DFT results

Q: What does DFT-r2SCAN give for tetragonal Rh2MgSi [P4/mmm]?
A: The volume is 13.6 Å³ per atom.

Task: estimate the DFT-PBEsol result for tetragonal ZnCdMg2O4 [P-4m2] (+1% uniaxial strain along [001]).
Answer: volume 12.9 Å³ per atom

Q: What does r²SCAN+rVV10 give for monoclinic magnesium tungstate (MgWO4) [P2_1/c]?
A: The volume is 26.8 Å³ per atom.
In the lab, MgWO4 (P2/c) shows a volume of 10.98 Å³/atom (diffraction).

Task: estimate the HSE06+D3(BJ) result for HfSeTe [P3m1] (+1% biaxial strain in the (0001) plane).
Answer: volume 26.4 Å³ per atom

Task: estimate the DFT-HSE06 result for rhombohedral Cs3SbTe3 [R3m].
Answer: volume 49.3 Å³ per atom

Task: estimate the DFT-HSE06 result for orthorhombic TiCdAg2S2Te2 [Fmm2].
Answer: volume 27.7 Å³ per atom

Task: estimate the DFT-r2SCAN result for orthorhombic Cd2Mg2SeTe3 [Amm2].
Answer: volume 32.7 Å³ per atom

Q: What does DFT-PBEsol give for orthorhombic gallium(II) sulfide (GaS) [Pnnm]?
A: The volume is 22.0 Å³ per atom.
Experiment gives GaS (P63/mmc) a volume of 21.57 Å³/atom (diffraction).

Task: estimate the DFT-PBEsol result for wurtzite cadmium oxide (+2% uniaxial strain along [1-100]).
Answer: volume 16.1 Å³ per atom
When unstrained CdO (Fm-3m) is measured, the volume is 12.94 Å³/atom (diffraction).

Q: What does vdW-DF give for pseudocubic Si3P4 [P-43m] (-1.5% biaxial strain in the (110) plane)?
A: The volume is 19.5 Å³ per atom.

Task: estimate the SG4 result for hexagonal ordered Ba0.5Ca0.5As [P-6m2] (-2% uniaxial strain along [1-100]).
Answer: volume 30.1 Å³ per atom

Q: What does DFT-HSE06 give for rhombohedral AlIn4N2As3 [R3m]?
A: The volume is 21.6 Å³ per atom.